DFT results

According to HSE12s, Ta3NbRh4 (I4/mmm) has a V/N of 15 Å³ per atom. According to PET-MAD-S 1.6 (machine-learned potential), Mg2Cu6B (Fm-3m) has a V/N of 12 Å³ per atom. When BaGa2B2O7 (Cmcm) is measured, the volume is 12.36 Å³/atom (diffraction). According to r2SCAN, BaGa2B2O7 (R32) has a V/N of 16 Å³ per atom. According to PBEsol+D3(BJ), CdSnZn2Te4 (I-4) (-0.75% uniaxial strain along [001]) has a V/N of 33 Å³ per atom. Experiment gives unstrained Mg2PN3 (Cmc21) a volume of 10.87 Å³/atom (diffraction). At the MACE-MPA-0 (machine-learned potential) level, wurtzite-derived Mg2PN3 (uniaxially strained by +1% along [001]) shows a V/N of 11 Å³ per atom. Experiment gives ZnTe (F-43m) a volume of 28.22 Å³/atom (diffraction). According to r2SCAN, zinc telluride (Pmmn) has a V/N of 31 Å³ per atom. According to rVV10, TiPt2Se6 (P-3m1) (under 6 GPa) has a V/N of 20 Å³ per atom. At the PBEsol level, MgPb4Te4Se (C2/m) shows a V/N of 31 Å³ per atom. According to r2SCAN+rVV10, Co3Sn2Ge2 (Immm) has a V/N of 15 Å³ per atom. At the MS2 level, ScRhS (F-43m) shows a V/N of 17 Å³ per atom. At the MACE-MPA-0 (machine-learned potential) level, IrRh3P4S4 (R3) shows a V/N of 16 Å³ per atom. According to HISS, Sc4Ga5Si3 (Cm) has a V/N of 18 Å³ per atom.